Calculated properties

When LiCaAlF<sub>6</sub> (LiCAF) is calculated with LDA (remark: doubtful), the directional harmonic mean hole mass ⟨1/m<sub>h</sub>*⟩⁻¹ is 7.274 m_e.
We ran LDA on orthorhombic Li<sub>4</sub>Cl<sub>3</sub>Br (#65) and found that its directional harmonic mean hole mass ⟨1/m<sub>h</sub>*⟩⁻¹ is 0.867 m_e.
When tetragonal CdZn<sub>3</sub>S<sub>2</sub>Te<sub>2</sub> (#115) is calculated with PBE (remark: doubtful), the directional harmonic mean hole mass ⟨1/m<sub>h</sub>*⟩⁻¹ is 0.217 m_e.
When orthorhombic Ge<sub>3</sub>Si<sub>11</sub> (#44) (P = 3 GPa) is calculated with r2SCAN+rVV10, the directional harmonic mean hole mass ⟨1/m<sub>h</sub>*⟩⁻¹ is 0.200 m_e.
We ran r2SCAN on cubic CsPbBr<sub>3</sub> and found that its directional harmonic mean hole mass ⟨1/m<sub>h</sub>*⟩⁻¹ is 0.178 m_e. Measurements on CsPbBr3 (Pnma) find a hole mass of 0.26 m_e (angle-resolved photoelectron spectroscopy).
We ran rev-vdW-DF2 on orthorhombic SnBr<sub>2</sub> (#62) (in the SnCl<sub>2</sub> lattice) (remark: doubtful) and found that its directional harmonic mean hole mass ⟨1/m<sub>h</sub>*⟩⁻¹ is 1.887 m_e.
When trigonal PbZnNCl (#156) (ε<sub>biax</sub> = +3% in the (0001) plane, all other strains zero) is calculated with LDA, the directional harmonic mean hole mass ⟨1/m<sub>h</sub>*⟩⁻¹ is 1.302 m_e.
When rhombohedral InGaSSe (#160) (+3% axial strain in the [11-20] direction) is calculated with r2SCAN+D3(BJ), the directional harmonic mean hole mass ⟨1/m<sub>h</sub>*⟩⁻¹ is 0.296 m_e, the total energy per atom referenced to zero strain is 5.312 meV atom⁻¹ and the σ (uniaxial, tension positive) is 2.218 GPa.
We ran PBEsol on SnGe2TiO8 (Cmm2) and found that its directional harmonic mean hole mass ⟨1/m<sub>h</sub>*⟩⁻¹ is 1.500 m_e.
We ran r2SCAN+rVV10 on GeBiSbTe4 (R-3m, no. 166) (uniaxial strain ε = +1% along [1-100]) and found that its directional harmonic mean hole mass ⟨1/m<sub>h</sub>*⟩⁻¹ is 0.081 m_e.
When Ga2AlN3 (P3m1) (at 9 GPa) is calculated with PBEsol, the directional harmonic mean hole mass ⟨1/m<sub>h</sub>*⟩⁻¹ is 0.642 m_e.
We ran GLLB-SC on trigonal In<sub>3</sub>AlP<sub>3</sub>As (#156) (+1.5% axial strain in the [0001] direction) and found that its directional harmonic mean hole mass ⟨1/m<sub>h</sub>*⟩⁻¹ is 0.211 m_e.
We ran rev-vdW-DF2 on h-BN (under biaxial strain of -1.2% in the (0001) plane) (remark: doubtful) and found that its directional harmonic mean hole mass ⟨1/m<sub>h</sub>*⟩⁻¹ is 0.923 m_e.
When Rb2Te (P63/mmc) (at 6 GPa) is calculated with vdW-DF-cx, the directional harmonic mean hole mass ⟨1/m<sub>h</sub>*⟩⁻¹ is 0.358 m_e.
We ran LDA on H2TaNbO6 (R3) and found that its directional harmonic mean hole mass ⟨1/m<sub>h</sub>*⟩⁻¹ is 1.029 m_e.
When ScGaAl2N4 (Pm) is calculated with LDA (remark: doubtful), the directional harmonic mean hole mass ⟨1/m<sub>h</sub>*⟩⁻¹ is 3.892 m_e.